Calculated properties

When Sn2HgSeTe2 in P-3m1 is calculated with PET-OMAD-S (machine-learned potential) (remark: without LO-TO splitting), the highest optical phonon frequency at Γ is 125 cm⁻¹.
When CsCl-type MgAg is calculated with DFT (PBEsol) (remark: without LO-TO splitting), the highest optical phonon frequency at Γ is 210 cm⁻¹.
When ordered Sn0.5Ge0.5Se in R-3m (+3.6% uniaxial strain along [11-20]) is calculated with PET-OMat-S (machine-learned potential) (remark: without LO-TO splitting), the highest optical phonon frequency at Γ is 147 cm⁻¹.
When Sr2PdO3 in Immm (+1.2% biaxial strain in the (001) plane) is calculated with DFT (PBE) (remark: without LO-TO splitting), the highest optical phonon frequency at Γ is 546 cm⁻¹.
We ran DFT (PBE) on zinc-blende gallium(III) antimonide in F-43m (+3% uniaxial strain along [111], other dimensions held) (remark: without LO-TO splitting) and found that its highest optical phonon frequency at Γ is 206 cm⁻¹. In the lab, unstrained GaSb (zinc blende, F-43m) shows a highest zone-centre phonon of 225.6 cm⁻¹ (Raman scattering).
When Mg3ZnN in Pm-3m is calculated with PET-OMat-S (machine-learned potential) (remark: without LO-TO splitting), the highest optical phonon frequency at Γ is 488 cm⁻¹.
When NaYAsBr in P4/mmm (-2% biaxial strain in the (001) plane) is calculated with optB88-vdW (remark: without LO-TO splitting), the highest optical phonon frequency at Γ is 216 cm⁻¹.
When NaTl-type LiIn is calculated with optB86b-vdW (remark: without LO-TO splitting), the highest optical phonon frequency at Γ is 275 cm⁻¹.
We ran MACE-MPA-0 (machine-learned potential) on AgAlSn2O6 in P4/mmm (remark: without LO-TO splitting) and found that its highest optical phonon frequency at Γ is 772 cm⁻¹.
We ran PET-MAD-S 1.6 (machine-learned potential) on BiGaN2 in R-3m (remark: without LO-TO splitting) and found that its highest optical phonon frequency at Γ is 533 cm⁻¹.
When In2GaAlO6 in R3 is calculated with MACE-MPA-0 (machine-learned potential) (remark: without LO-TO splitting), the highest optical phonon frequency at Γ is 629 cm⁻¹.
When SnGeS2Se2 in Pm (+1.6% uniaxial strain along [001]) is calculated with PET-OMAD-S+D3(BJ) (machine-learned potential) (remark: without LO-TO splitting), the highest optical phonon frequency at Γ is 322 cm⁻¹.
When scandium orthoaluminate in R3c is calculated with DFT (PBEsol) (remark: without LO-TO splitting), the highest optical phonon frequency at Γ is 700 cm⁻¹.
We ran DFT (PBEsol) on a sheet of Sb2SeTe2 (+3.6% biaxial strain in its plane) (remark: without LO-TO splitting) and found that its highest optical phonon frequency at Γ is 170 cm⁻¹.
When Ge2SSe in R-3m is calculated with DFT (PBE) (remark: without LO-TO splitting), the highest optical phonon frequency at Γ is 191 cm⁻¹.
We ran DFT (LDA) on Ba2YNbO6 in Fm-3m (remark: without LO-TO splitting) and found that its highest optical phonon frequency at Γ is 829 cm⁻¹. Measurements on it find a highest zone-centre phonon of 806 cm⁻¹ (powder, Raman).
We ran DFT (r2SCAN) on ThO2 in Fm-3m (+5.4% shear strain between [001] and [110]) (remark: without LO-TO splitting) and found that its highest optical phonon frequency at Γ is 456 cm⁻¹. Measurements on ThO2 (Fm-3m) find a highest zone-centre phonon of 466 cm⁻¹ (by Raman spectroscopy, on a single crystal).
We ran SevenNet-l3i5 (machine-learned potential) on Pb3HfTi2O9 in P4mm (remark: without LO-TO splitting) and found that its highest optical phonon frequency at Γ is 871 cm⁻¹.
When CaC2-type lutetium dicarbide is calculated with DFT (PBEsol) (remark: without LO-TO splitting), the highest optical phonon frequency at Γ is 1624 cm⁻¹.
We ran DFT (LDA) on HgZn2PSb in P4mm (remark: without LO-TO splitting) and found that its highest optical phonon frequency at Γ is 258 cm⁻¹.
When MgCuO2 in P-6m2 is calculated with DFT (PBE) (remark: without LO-TO splitting), the highest optical phonon frequency at Γ is 515 cm⁻¹.
We ran revPBE on a two-dimensional (2D) nanosheet of tungsten(IV) selenide (remark: without LO-TO splitting) and found that its highest optical phonon frequency at Γ is 297 cm⁻¹.
When GaAlAsSb in P3m1 (+3.6% shear strain between [1-100] and [0001]) is calculated with PET-OMAD-S (machine-learned potential) (remark: without LO-TO splitting), the highest optical phonon frequency at Γ is 342 cm⁻¹.
We ran DFT (PBEsol) on GaAlNP in P3m1 (+1% uniaxial strain along [0001]) (remark: without LO-TO splitting) and found that its highest optical phonon frequency at Γ is 534 cm⁻¹.
We ran MACE-MPA-0 (machine-learned potential) on Mg2HgIn2Pb in Pm (remark: without LO-TO splitting) and found that its highest optical phonon frequency at Γ is 175 cm⁻¹.
When ordered InSb0.75P0.25 in P-43m (+0.75% uniaxial strain along [110]) is calculated with DFT (LDA) (remark: without LO-TO splitting), the highest optical phonon frequency at Γ is 282 cm⁻¹.
We ran GFN1-xTB (tight binding) on ZrMoS4 in P-6m2 (remark: doubtful: it relaxed to a cell whose proportions differ from the given one's by over 8%; without LO-TO splitting) and found that its highest optical phonon frequency at Γ is 366 cm⁻¹.
We ran MACE-MPA-0 (machine-learned potential) on VIr2NbO8 in Imm2 (remark: doubtful: it relaxed to a cell whose proportions differ from the given one's by over 8%; without LO-TO splitting) and found that its highest optical phonon frequency at Γ is 702 cm⁻¹.
When TiW in Pm-3m (-1.2% uniaxial strain along [111]) is calculated with DFT (PBE) (remark: without LO-TO splitting), the highest optical phonon frequency at Γ is 243 cm⁻¹.
When Sn3SeTe2 in P-3m1 (-1.2% biaxial strain in the (0001) plane) is calculated with DFT (PBE) (remark: without LO-TO splitting), the highest optical phonon frequency at Γ is 140 cm⁻¹.
We ran PET-OMat-S (machine-learned potential) on MgSnS2 in P4/mmm (remark: without LO-TO splitting) and found that its highest optical phonon frequency at Γ is 164 cm⁻¹.
When AlBNSb in P-6m2 is calculated with PET-MAD-S 1.6+D3(BJ) (machine-learned potential) (remark: without LO-TO splitting), the highest optical phonon frequency at Γ is 947 cm⁻¹.